Compound; Symmetry; Case; Method; Remark; Result; lab value
CsTa9W4GaBi4; Pmma; -; r²SCAN; -; enthalpy of formation -0.04 eV/atom; -
PdCu2Zn5; I4/mmm; -; r²SCAN; -; mean E_vac for a set of vacancies 0.45 eV; -
(AsH3)(H2S)3(As4S4)4; P1; -; r2SCAN+rVV10; -; enthalpy of formation -0.13 eV/atom; -
Cd3SnSF6; R3m; -; r2SCAN+rVV10; -; "theoretical density 6.04 g cm⁻³; cohesive energy Ec 3.57 eV/atom"; -
FeSb2; Pnnm; -; r²SCAN; -; average volume per atom 21.1 Å³/atom; volume = 20.94 Å³/atom (diffraction)
Ni(BF4)F; I-4; -; r2SCAN+U; -; enthalpy of formation -2.71 eV/atom; -
Ca2NiV2O9; P-1; -; r2SCAN+U; -; average volume per atom 12.7 Å³/atom; -
NaCrF6; P-1; (213) surface; r2SCAN+U+rVV10; -; surface formation energy 0.27 J/m2; -
InAl3Sb4; P-4m2; -; r2SCAN+rVV10; -; net magnetization 0.00 μB/atom; -
Li2S2O7; Pnma; -; r²SCAN; -; incompressibility 39 GPa; -
V2WS4; P-1; -; r²SCAN; the magnetic order is undecided; "maximum local moment m_max 2.14 μB; magnetization 0.14 T; spin polarization ratio at the Fermi energy (absolute value) 1 %; energy advantage of parallel spin alignment over the best alternative arrangement -43 meV per magnetic atom"; -
CaCoRuSi2; P4/nmm; -; r²SCAN; -; incompressibility 110 GPa; -
MnNi5; Cmmm; -; r²SCAN; -; average volume per atom 11.0 Å³/atom; -
Ga3Al5Ge6SiAs9(135) surface; Cm; -; r²SCAN; -; surface formation energy 0.75 J/m2; -
Ba2Ca13Pt6In3; C2/m; -; r²SCAN; -; average volume per atom 29.0 Å³/atom; -
La2SnO2S3; Pnma; (010) surface; r2SCAN+rVV10; -; surface formation energy 1.01 J/m2; -
Lu2Be17; R-3m; -; r²SCAN; -; net magnetization 0.00 μB/atom; -
BaSr2Mg2Cu2As2P2; P-3; -; HSE06; -; net magnetization 0.00 μB/atom; -
Sr2Ca(BO3)2; C2/m; -; PBEsol ΔSCF, scaled to measurement; -; estimated lowest 4f→5d absorption energy of Ce³⁺ 2.87 eV; -
Fe2Zn; C2/m; -; r²SCAN; -; "G 44 GPa; Young modulus 120 GPa"; -
Zr3Pd3Sb4; I-43d; -; HSE06; -; calculated bandgap energy 0.83 eV; -
InGaAs2; I-42d; temperature: 300, bands: hse06, doping: 19; Boltzmann transport at a constant relaxation time (r2SCAN's bands fitted to HSE06's, with spin-orbit coupling); -; "n-type Seebeck coefficient S (10¹⁹ cm⁻³, 300 K, CRTA) -37 μV/K; conductivity effective mass m*c for 10¹⁹ cm⁻³ n-type doping at 300 K 0.08 m₀; electron Fermi-surface complexity factor (carrier density 10¹⁹ cm⁻³, T = 300 K) 0.6; peak thermoelectric power factor (PF) for electrons at 300 K with a constant relaxation time of 10 fs 0.8 μW/(cm K²); maximum n-type power factor along the best axis at 300 K (τ = 10 fs) 0.8 μW/(cm K²); thermoelectric power factor (PF) anisotropy ratio, best/worst axis, with electron doping optimized for the best axis (T = 300 K) 1.0"; -
AgAu2ScGa2O6; C2/m; -; r²SCAN; -; incompressibility 159 GPa; -
MnTa3S6; P63/mcm; -; r2SCAN+rVV10; -; average volume per atom 18.0 Å³/atom; -
BaSrZrO4; P-421m; -; HSE06; -; "calculated Eg (direct) 4.87 eV; calculated Eg (with SOC) 4.80 eV"; -
Ba4Ti2Nb10O17F2; I4/mmm; -; r²SCAN; -; "theoretical density 6.53 g cm⁻³; cohesive energy Ec 6.53 eV/atom; N(EF) 0.251 per eV per atom"; -
Fe11Ti(PO4)8; P-1; -; r2SCAN+U; -; incompressibility 100 GPa; -
NaPd2; Fd-3m; -; r²SCAN; -; net magnetization 0.00 μB/atom; -
Ba2LuHfHO5; Cmcm; -; DD-RSH-CAM with spin-orbit coupling; -; calculated difference between the lowest direct and fundamental band gaps (E_dir − Eg) in DD-RSH-CAM 0.00 eV; -
Na5Cu5O6F2; P21/m; -; r²SCAN; -; incompressibility 60 GPa; -
Sc4TiN5; I4/mmm; -; r²SCAN; -; "elongation of the equilibrium crystal shape 1.01; flatness of the Wulff polyhedron 1; average surface energy of the equilibrium crystal shape 1.33 J/m2; formation energy of a 5 nm nanoparticle -1.987 eV/atom; Wulff crystal sphericity 0.81"; -
Cr5Ge3; Cc; -; r²SCAN; -; enthalpy of formation 0.00 eV/atom; -